We ran r2SCAN on PbSi3O8 in Immm, No. 71 and found that its ρ_calc is 6.242 g/cc, its mean nearest-neighbour distance is 1.811 Å, its length of lattice vector a is 5.751 Å, its b is 6.074 Å, its cell length c is 6.388 Å and its mean separation ⟨d⟩ between lead and its 6 closest neighbors is 2.070 Å.

When rock-salt NbC in Fm-3m, No. 225 is calculated with PBE, the near-Fermi-level density of states (DOS, window half-width ≈ 0.2 eV) is 0.358 states/eV per atom and the Fermi velocity averaged over the Fermi surface is 8.237 10⁵ m/s.

We ran PBEsol on rhombohedral GeTe and found that its elastic stiffness constant C13 is 25.97 GPa, its elastic stiffness constant C33 is 56.84 GPa, its elastic stiffness constant C44 is 41.55 GPa, its Poisson's ratio (Voigt–Reuss–Hill average) is 0.198, its polycrystalline longitudinal elastic wave velocity vl is 3.741 km s⁻¹ and its transverse elastic wave velocity in the polycrystal is 2.296 km s⁻¹. As measured, it has a Poisson's ratio of 0.27 (resonant ultrasound spectroscopy at room temperature), a longitudinal speed of sound of 2.98 km/s (polycrystal, 300 K, resonant ultrasound) and a transverse speed of sound of 1.959 km/s (rhombohedral, ceramic, 300 K, ultrasonic flaw detector).

When cassiterite (SnO2) ((001) plane strained biaxially by -2.4%) is calculated with HSE06@PBE, the calculated lowest direct band-gap energy E_dir is 2.947 eV. When unstrained SnO2 (rutile, P42/mnm) is measured, the band gap is 3.8 eV (powder, UV-vis-NIR diffuse reflectance).

We ran PBEsol on H-phase Ti2CS (at p = 10 GPa) and found that its V/N is 11.5 Å³/atom. As measured, Ti2CS (P63/mmc) at ambient pressure has a volume of 12.49 Å³/atom (diffraction).

When rock-salt TiN in Fm-3m is calculated with LDA, the near-Fermi-level density of states (DOS, window half-width ≈ 0.4 eV) is 0.404 states/eV per atom.

When Ga2AlNP2 in Imm2, No. 44 is calculated with SevenNet-l3i5 (machine-learned potential), the elastic-constant Debye temperature TD is 407.1 K.

We ran PBE0@PBE on MgO in Fm-3m (+3% shear strain between [110] and [001]) and found that its calculated electronic band gap is 7.03 eV. In the lab, unstrained MgO (Fm-3m) shows a band gap of 7.6 eV.